First-principles data

Calculations on monoclinic NbYO4 (biaxial ε∥ = -0.75%, (010) plane) with HSE06 yield a lattice parameter along the a axis of 6.981 Å, a b-axis lattice constant of 11.03 Å, a cell length c of 5.028 Å, a density ρ of 5.628 g/cm3, an average distance from each atom to its closest neighbor of 1.938 Å and a shortest Nb–X distance (X in the first shell) of 1.840 Å. Experiment gives NbYO4 (C2/c) a = 7.645, b = 10.999, c = 5.317 Å (structure refinement by Weitzel & Schröcke, on the paper's own axes). Experiment gives unstrained NbYO4 (β-fergusonite, C2/c) a density of 5.57 g/cm³ (calculated from cell).

Calculations on TiMnCu2S4 (Fmm2) with PBEsol yield a mean atomic volume of 18 Å³ per atom.

With MACE-MPA-0 (machine-learned potential), we obtain for Ir2CoMoTa2Si3 (Amm2) (remark: without LO-TO splitting) a highest phonon wavenumber at q = 0 (without LO–TO splitting) of 381 cm⁻¹.

Calculations on ScTa5 (C2/m) with LDA yield a density of states within about 0.2 eV of the Fermi energy of 1.367 states/eV per atom.

Calculations on Te (P41) with HSEsol yield a me* of 0.57 m₀. When Te (P3121) is measured, the electron mass is 0.08 m_e (density-of-states).

With revPBE0, we obtain for Zn2PbCs2S4 (C2/m) (biaxial ε∥ = +1.6%, (001) plane) a calculated band-gap energy of 3.0 eV.

Calculations on Zn2BaRb2S4 (P1) with r2SCAN yield a density ρ of 3.603 g/cm3, an average distance from each atom to its closest neighbor of 2.616 Å, a lattice parameter along the a axis of 8.196 Å, a b-axis lattice constant of 8.650 Å and a cell length c of 8.704 Å.

Calculations on NiCo2FeMn (Fmm2) (biaxial ε∥ = -1.2%, (001) plane) with r2SCAN yield a density of states within about 0.2 eV of the Fermi energy of 0.996 states/eV per atom, an electron spin polarization in an energy window around EF of -14.35 % and a maximum atom-resolved spin moment of 2.550 Bohr magnetons.

Calculations on C16H22Br6F2N2Sn (P-1) with rev-vdW-DF2 yield a mean atomic volume of 13 Å³ per atom. Experiment gives it a volume of 12.91 Å³/atom (296 K, diffraction).

Calculations on Ni2Pt3Co2 (I4mm) (uniaxially strained by +1.2% along [110]) with HSE06 yield a calculated band-gap energy of 0.0 eV.

With mBJ, we obtain for AcCd2BiO6 (R3) (-3.6% biaxial strain in the (0001) plane) a me* of 0.45 m₀.

With PET-OMat-S (machine-learned potential), we obtain for AlCu4Lu5 (P4/mmm) (remark: without LO-TO splitting) a highest phonon wavenumber at q = 0 (without LO–TO splitting) of 237 cm⁻¹.

Calculations on Ni7Pt (P-6m2) with MS-B86bl yield a density of states within about 0.2 eV of the Fermi energy of 1.196 states/eV per atom, an electron spin polarization in an energy window around EF of -71.43 % and a maximum atom-resolved spin moment of 0.827 Bohr magnetons.

With TM, we obtain for ZrMgTe2 (P63/mmc) (at 1 gigapascals) (remark: doubtful: the gap is so narrow that the bands may be inverted) a hole conductivity effective mass (directional harmonic mean) of 0.653 m₀.

With PBEsol+DMFT, we obtain for Ni4Co3Hf2 (C2/m) (under biaxial strain of -2.4% in the (010) plane, other dimensions fixed) a long-time d-shell moment in the paramagnet (maximum over sites) of 0.441 Bohr magnetons, a largest instantaneous d-electron local moment of 1.484 Bohr magnetons and a quasiparticle mass enhancement of 1.652.

With HISS, we obtain for C8H12 (C2/c) (at 6 gigapascals) a calculated band-gap energy of 7.9 eV.

Calculations on Pd5Ti2Zr (I4/mmm) with HSE06 (remark: doubtful: it includes the strain energy of another functional's geometry) yield a relative energy vs. Imm2 ordering of 12.39 meV/atom.

Calculations on CrAl8 (I4/mmm) with PBEsol yield a magnetic moment per atom of 0.3 μ_B/atom.

Calculations on SnGeBi4Te8 (Cm) (uniaxially strained by +3% along [010], zero transverse strain) with HSE06@PBE (remark: doubtful: the k-points may have missed a band edge, or a crossing of bands) yield a calculated band-gap energy of 0.3 eV.

Calculations on Al4PAsBiSb (Pm) with r2SCAN yield a density ρ of 4.357 g/cm3, an average distance from each atom to its closest neighbor of 2.494 Å, a lattice parameter along the a axis of 7.234 Å, a b-axis lattice constant of 4.181 Å, a cell length c of 13.93 Å and a lattice parameter β (conventional cell) of 100.0 °.

Calculations on Fe8ZrHf3 (R3m) with HSE12 yield a calculated band-gap energy of 0.0 eV.

Calculations on In2W3O12 (Pbcn) (-1.5% biaxial strain in the (001) plane) with r²SCAN+D3(BJ)+SOC yield a mean atomic volume of 18 Å³ per atom. As measured, unstrained In2W3O12 (Pbcn) has a volume of 18.38 Å³/atom (diffraction).

With r2SCAN, we obtain for AgCNSe (Pnnm) a density ρ of 3.960 g/cm3, an average distance from each atom to its closest neighbor of 1.585 Å, a lattice parameter along the a axis of 7.269 Å, a b-axis lattice constant of 11.33 Å, a cell length c of 4.334 Å and an average distance from the Se site to its first coordination shell of 1.810 Å.

Calculations on Li6AsBi (P-6m2) with HSEsol yield a me* of 0.27 m₀.